Computed values

[HSE06] tetragonal Ba2Sr2As2O [I4/mmm, #139], with the lattice vectors of Ba2Ca2As2O: theoretical smallest valence-to-conduction band gap at the same k-point = 0.933 eV
[HSE06] tetragonal SrPbCl4 [P4/mmm, #123]: theoretical smallest valence-to-conduction band gap at the same k-point = 5.008 eV
[HSE06] tetragonal barium zirconate [I4/mcm, #140], strained +1.5% in shear between [110] and [001]: theoretical smallest valence-to-conduction band gap at the same k-point = 4.680 eV; vs experiment: unstrained BaZrO3 (cubic perovskite, Pm-3m): smallest direct gap = 4.89 eV (UV-visible transmittance)
[DD-r²SCANH] monoclinic Ag2Ga2SSe3 [C2, #5], -0.8% biaxial strain parallel to (001): theoretical smallest valence-to-conduction band gap at the same k-point = 1.828 eV